HSEsol run on corundum-type dititanium trioxide (remark: in its own antiferromagnetic order) finished: net magnetic moment = 0.0 μB per atom
r²SCAN run on pyrite-type NiSe2 [Pa-3] (remark: in its own antiferromagnetic order) finished: net magnetic moment = 0.0 μB per atom
HSE06+D3 run on A15 vanadium-gallium (remark: in its own antiferromagnetic order) finished: net magnetic moment = 0.0 μB per atom
PBE0 run on Ni31Si12 [P321] finished: net magnetic moment = 0.0 μB per atom
revPBE+D3 run on GdAg₂ [I4/mmm] (remark: in its own antiferromagnetic order) finished: net magnetic moment = 0.0 μB per atom
PBE+D3 run on CeRh3 [Pm-3m] finished: net magnetic moment = 0.0 μB per atom
HSEsol run on BaFe₂Se₃ [Pnma] (remark: in its own antiferromagnetic order) finished: net magnetic moment = 0.0 μB per atom
AM05 run on hauerite (manganese disulphide) finished: net magnetic moment = 0.3 μB per atom
rVV10 run on EuCdGeS₄ [Ama2] (remark: in its own antiferromagnetic order) finished: net magnetic moment = 0.0 μB per atom
vdW-DF-cx run on YBCO (Ba2YCu3O7) finished: net magnetic moment = 0.0 μB per atom
optB88-vdW run on CaFe4Sb12 [Im-3] finished: net magnetic moment = 0.1 μB per atom
r²SCAN run on 1T-NiTe2 [P-3m1] finished: net magnetic moment = 0.0 μB per atom
vdW-DF-cx run on KEuPSe4 [P21/m] finished: net magnetic moment = 1.0 μB per atom
vdW-DF3-opt2 run on EuCd₂P₂ [P3̄m1] finished: net magnetic moment = 1.4 μB per atom [observed: saturation moment per atom 1.38 μB (trigonal CaAl2Si2-type, 1.8 K, magnetometry)]
BEEF-vdW run on manganese selenophosphate (MnPSe₃) [R3̄] (remark: in its own antiferromagnetic order) finished: net magnetic moment = 0.0 μB per atom
r²SCAN run on GdPdBi [F4̄3m] (remark: in its own antiferromagnetic order) finished: net magnetic moment = 0.0 μB per atom
LDA run on orthoferrite YbFO [Pnma] finished: net magnetic moment = 0.4 μB per atom [observed: saturation moment per atom 0.009 μB (orthoferrite, in a saturating field, weak ferromagnetic moment of canted antiferromagnet)]
BEEF-vdW run on chromium(III) oxide chloride (CrOCl) [Pmmn] finished: net magnetic moment = 1.0 μB per atom
GGA-PBEsol run on MnNi [P4/mmm] (remark: in its own antiferromagnetic order) finished: net magnetic moment = 0.0 μB per atom
r2SCANh run on cobalt thiophosphate (CoPS₃) [C2/m] (remark: in its own antiferromagnetic order) finished: net magnetic moment = 0.0 μB per atom
BEEF-vdW run on corundum-type chromium sesquioxide (remark: in its own antiferromagnetic order) finished: net magnetic moment = 0.0 μB per atom
RPBE run on YbPO4 [I41/amd] finished: net magnetic moment = 0.2 μB per atom
PBE+D3 run on pyrophanite (MnTiO3) [R-3] (remark: D3 may have made this false; in its own antiferromagnetic order) finished: net magnetic moment = 0.0 μB per atom
PBE+U run on LiCrGe₂O₆ [P2₁/c] finished: net magnetic moment = 0.3 μB per atom
MS2 run on C15 NbCo₂ [Fd3̄m] (remark: in its own antiferromagnetic order) finished: net magnetic moment = 0.0 μB per atom
LDA run on EuGa₂Se₄ [Fddd] finished: net magnetic moment = 0.0 μB per atom
BLYP run on GdPt [Pnma] (remark: in its own antiferromagnetic order) finished: net magnetic moment = 0.0 μB per atom [observed: saturation moment per atom 3.35 μB (polycrystal, 4.2 K, spontaneous magnetization)]
OFR2 run on gamma′-tetrairon mononitride finished: net magnetic moment = 2.0 μB per atom [observed: saturation moment per atom 1.78 μB]
r²SCAN run on cubic nickel(II) chromite (remark: in its own antiferromagnetic order) finished: net magnetic moment = 0.0 μB per atom [observed: saturation moment per atom 0.043 μB (spinel)]
r²SCAN run on hexagonal Laves phase LaOs₂ finished: net magnetic moment = 0.0 μB per atom
rev-vdW-DF2 run on B2 ScIr finished: net magnetic moment = 0.0 μB per atom
MS2 run on nickelphosphide (trinickel phosphide) finished: net magnetic moment = 0.0 μB per atom